First-principles data

Compound; measured; Method; Volume [Å3/atom]
low quartz (O2Si); volume 12.56 Å³/atom (diffraction); SevenNet-l3i5 (machine-learned potential); 13.4